Compound & Space group & Method & Remark & Result & experiment \\
\hline
Tl$_{6}$SeI$_{4}$ (thallium selenoiodide) & P4/mnc, no. 128 & DFT-PBE & - & enthalpy of formation -0.60 eV/atom & formation enthalpy = -609.7 kJ/mol (298 K, EMF) \\
La$_{4}$InSbS$_{9}$ & P4$_{1}$2$_{1}$2, no. 92 & PBE0 & - & enthalpy of formation -1.83 eV/atom & - \\
L12 ScAl3 & Pm-3m & rVV10 & - & enthalpy of formation -0.45 eV/atom & formation enthalpy = -174 kJ/mol (L12 ordered cubic, 300 K) \\
rutile ruthenium(IV) oxide & - & PBE+D3 & - & volume per atom 10.5 Å³ per atom & volume = 10.46 Å³/atom (diffraction) \\
Hg$_{3}$AsS$_{4}$Cl & P6$_{3}$mc, no. 186 & DFT-HSE06 & - & volume per atom 26.5 Å³ per atom & - \\
B1 calcium telluride & - & DFT-r2SCAN & - & volume per atom 32.5 Å³ per atom & volume = 31.93 Å³/atom (diffraction) \\
L21 Ru$_{2}$HfSn & - & r²SCAN0 & - & calculated band gap E$_{g}$ 1.10 eV & - \\
ReB4 & P63/mmc & r²SCAN0 & - & volume per atom 7.9 Å³ per atom & - \\
orthoferrite YFeO$_{3}$ & - & rVV10 & - & cell parameter a 5.685 Å; lattice constant b 7.650 Å; unit cell dimension c 5.308 Å & a = 5.603, b = 7.641, c = 5.296 Å (powder XRD, on the paper's own axes) \\
delta-dinickel silicide & - & BLYP & it relaxed far from the starting structure & elastic stiffness coefficient c$_{33}$ 265 GPa; elastic stiffness coefficient c$_{44}$ 53.6 GPa; elastic stiffness coefficient c$_{66}$ 79.9 GPa & - \\
FeI2 & P-3m1 & r²SCAN0 & - & calculated band gap E$_{g}$ 4.18 eV & - \\
Cd$_{2}$SnO$_{4}$ (cadmium stannate) & Pbam, no. 55 & revPBE & - & cell parameter a 5.687 Å; lattice constant b 10.205 Å; unit cell dimension c 3.261 Å & a = 5.546, b = 9.888, c = 3.193 Å (diffraction, on the paper's own axes) \\